Simulation summary

SnZrO3 (Amm2, orthorhombic), -0.5% biaxial strain in the (010) plane by DFT-HSE06 -> calculated lowest direct band-gap energy E_dir 3.424 eV, harmonic average of the effective mass of holes over crystal directions 0.537 m_0, strain energy per atom 0.562 meV per atom, average of the two in-plane principal stresses (tension taken as positive) -0.971 GPa
ordered HgS0.75Se0.25 (P-4m2, tetragonal) by Stillinger-Weber (force field) -> VRH shear modulus G 22.64 GPa, isotropic Young's modulus in the Voigt–Reuss–Hill (VRH) scheme 60.73 GPa, elastic modulus C11 96.92 GPa, elastic modulus C12 41.99 GPa, elastic modulus C13 52.35 GPa, elastic modulus C33 86.13 GPa
zinc-blende cadmium(II) selenide, +1.5% uniaxial strain along [111] by DFT-PBEsol -> electron band mass 0.05 m_0; vs measured: CdSe (F-43m): electron mass = 0.119 m_e (film, doped, 10.5 nm, 4.2 K, cyclotron resonance)
magnesium metagermanate (P21/m, monoclinic) by HSE06+D3 -> a-axis lattice constant 5.523 angstrom, b-axis length 2.974 angstrom, lattice constant c 7.459 angstrom, ρ_calc 3.966 g/cc, mean nearest-neighbour (NN) spacing 1.785 angstrom, cell angle beta (conventional cell) 97.92 degrees; vs measured: MgGeO3 (ilmenite, R-3): density = 4.97 g/cm³